cubic GaNiCoTa (F-43m, #216) was studied in PET-OMat-S (machine-learned potential), where its lowest optical phonon frequency at Γ (imaginary shown as negative) equals 123.4 1/cm.

monoclinic C<sub>6</sub>Cl<sub>6</sub> (P2<sub>1</sub>/c, #14) was studied in HSE06+D3, where its computed band gap equals 4.65 eV.

Ta3Nb5N8 (P-6m2) (P-6m2 order with 6% unlike pairs) was studied in DFT-PBEsol, where its cell volume per atom equals 10.6 A^3/atom.

Within PET-OMat-S (machine-learned potential), tetragonal Mn<sub>4</sub>CrNb<sub>5</sub> (P4/mmm, #123) (-1.5% equibiaxial strain in (001)) is found to have a cell volume per atom of 14.3 A^3/atom.

hexagonal MnB<sub>2</sub> (P6/mmm, #191) (under uniaxial strain of +2.4% in the [0001] direction) was studied in hybrid DFT (HSE06), where its density of states N(E) averaged over approximately E<sub>F</sub> ± 0.4 eV equals 0.065 states/eV per atom and its maximum local spin moment equals 3.330 μ_B. As measured, unstrained MnB2 (P6/mmm) has an ordered moment of 2.6 μB (for Mn, by neutron diffraction).

Within hybrid DFT (HSE06), monoclinic Ca<sub>2</sub>GeS<sub>4</sub> (P2<sub>1</sub>/m, #11) (under uniaxial strain of -1.2% in the [001] direction) is found to have a cell volume per atom of 23.0 A^3/atom.

Within WC, orthorhombic BiPd<sub>5</sub> (Cmme, #67) is found to have a density of states N(E) averaged over approximately E<sub>F</sub> ± 0.4 eV of 0.828 states/eV per atom.

Ta8SeS3 (I4mm) was studied in DFT (LDA), where its density of states N(E) averaged over approximately E<sub>F</sub> ± 0.4 eV equals 0.518 states/eV per atom.

orthorhombic Gd<sub>2</sub>B<sub>3</sub>C<sub>2</sub> (Cmmm, #65) (under uniaxial strain of +1.5% in the [001] direction) was studied in DFT (r2SCAN), where its cell volume per atom equals 12.6 A^3/atom.

Within MACE-MPA-0 (machine-learned potential), orthorhombic Tl<sub>2</sub>Fe<sub>3</sub>B<sub>2</sub> (Cmmm, #65) is found to have a cell volume per atom of 13.2 A^3/atom.

Within DFT-PBEsol, MnNi2Ga (P4/mmm) (remark: not the ground state) is found to have a density of 8.582 g/cm^3, a nearest-neighbor distance averaged over all atoms of 2.523 Å, a cell parameter a of 3.688 Å, a lattice constant c of 3.443 Å and a mean Ni-site bond distance (CN = 12) of 2.551 Å. Experiment gives MnNi2Ga (L2_1, Fm-3m) a density of 8.14 g/cm³ (powder, X-ray density from cell with a = 5.823 A, X-ray diffraction).

rhombohedral PtNbS<sub>2</sub>Se<sub>2</sub> (R3m, #160) (under 3 GPa pressure) was studied in rev-vdW-DF2, where its density of states N(E) averaged over approximately E<sub>F</sub> ± 0.2 eV equals 0.488 states/eV per atom.

rhombohedral ordered Mg<sub>0.6</sub>Zn<sub>0.4</sub>S<sub>0.2</sub>Te<sub>0.8</sub> (R3m, #160) was studied in PET-OMAD-S (machine-learned potential), where its G<sub>VRH</sub> equals 13.95 GPa, its VRH Young's modulus equals 37.61 GPa, its elastic tensor component C<sub>11</sub> equals 60.10 GPa, its elastic tensor component C<sub>12</sub> equals 30.90 GPa, its elastic tensor component C<sub>13</sub> equals 28.16 GPa and its elastic tensor component C<sub>33</sub> equals 77.63 GPa.

RhNi2Cu2Al5 (P4mm) (-0.5% biaxial strain in the (001) plane) was studied in SevenNet-l3i5 (machine-learned potential), where its ΔE vs. the undeformed cell equals 0.126 meV atom⁻¹ and its mean in-plane normal stress in the tension-positive convention equals -0.337 GPa.

Within SCAN, tetragonal Cs<sub>2</sub>GeCl<sub>2</sub>At<sub>2</sub> (I4/mmm, #139) is found to have a computed min. direct gap of 1.708 eV.

monoclinic In<sub>5</sub>P<sub>2</sub>Bi<sub>2</sub>Sb (C2, #5) (-1.5% equibiaxial strain in (001)) was studied in DFT (r2SCAN), where its cell volume per atom equals 31.6 A^3/atom.

Ti3S (P6322) was studied in mBEEF, where its computed band gap equals 0.00 eV. As measured, Ti3S (phase not stated) has a band gap of 0 eV (metallic, no gap).

Within hybrid DFT (HSE06), Nb2Ir2GaBi (I-42d) is found to have a density of 12.18 g/cm^3, a nearest-neighbor distance averaged over all atoms of 2.596 Å, a cell parameter a of 6.145 Å, a lattice constant c of 12.26 Å and a mean Ir-site bond distance (CN = 8) of 2.659 Å.

Within DFT-PBEsol, tetragonal Co<sub>15</sub>Fe<sub>4</sub>Mn (P4/mmm, #123) is found to have a density of states N(E) averaged over approximately E<sub>F</sub> ± 0.4 eV of 1.412 states/eV per atom, a spin polarisation in the vicinity of the Fermi level of -7.90 % and a maximum local spin moment of 2.475 μ_B.

Within HSE12s, trigonal Ir<sub>3</sub>Si<sub>2</sub> (P-3m1, #164) (under biaxial strain of +2% in the (0001) plane, other dimensions fixed) is found to have a computed band gap of 0.00 eV.

Within r2SCAN+D3(BJ), triclinic C<sub>10</sub>H<sub>6</sub>S<sub>2</sub> (P-1, #2) (under 4 GPa pressure) is found to have a computed min. direct gap of 2.172 eV.

tetragonal Pt<sub>3</sub>Nb (I4/mmm, #139) was studied in DFT (r2SCAN), where its density of states N(E) averaged over approximately E<sub>F</sub> ± 0.2 eV equals 0.484 states/eV per atom and its Fermi-surface average of v<sub>F</sub> equals 4.881 10⁵ m/s.

Within DFT (r2SCAN), rhombohedral Ni<sub>5</sub>Fe<sub>3</sub> (R-3m, #166) (-0.8% equibiaxial strain in (0001)) is found to have a computed band gap of 0.00 eV.

hexagonal MgGe<sub>2</sub> (P6/mmm, #191) was studied in hybrid DFT (HSE06) (remark: doubtful: it relaxed to a cell whose proportions differ from the given one's by over 8%), where its computed band gap equals 0.00 eV.

trigonal ordered Hg<sub>0.5</sub>Cd<sub>0.5</sub>Se<sub>0.5</sub>Te<sub>0.5</sub> (P3m1, #156) was studied in hybrid DFT (HSE06), where its computed min. direct gap equals 0.212 eV.

Zr2Ni3Cu3 (R32) was studied in SCAN+rVV10, where its computed band gap equals 0.00 eV.

Within MVS, monoclinic Ti<sub>2</sub>TaSe<sub>6</sub> (C2/m, #12) is found to have a density of states N(E) averaged over approximately E<sub>F</sub> ± 0.2 eV of 0.401 states/eV per atom.

tetragonal SnPt<sub>8</sub> (I4/mmm, #139) (+1.6% equibiaxial strain in (110)) was studied in DFT (r2SCAN), where its cell volume per atom equals 15.9 A^3/atom.

tetragonal YAgF<sub>4</sub> (P4/mmm, #123) was studied in DFT (r2SCAN), where its cell volume per atom equals 14.2 A^3/atom.

rhombohedral PbMo<sub>3</sub>Nb<sub>3</sub>Ge (R3, #146) (under uniaxial strain of +3% in the [0001] direction) was studied in PET-OMat-S (machine-learned potential), where its cell volume per atom equals 17.5 A^3/atom.

monoclinic Al<sub>3</sub>In<sub>2</sub>Sc<sub>2</sub>As<sub>7</sub> (Cm, #8) was studied in PET-OMat-S (machine-learned potential) (remark: without LO-TO splitting), where its highest phonon wavenumber at q = 0 (without LO–TO splitting) equals 245 1/cm.

Within hybrid DFT (HSE06), monoclinic Bi<sub>2</sub>CuS<sub>4</sub> (C2/m, #12) is found to have an E<sub>f</sub> of -0.23 eV atom⁻¹.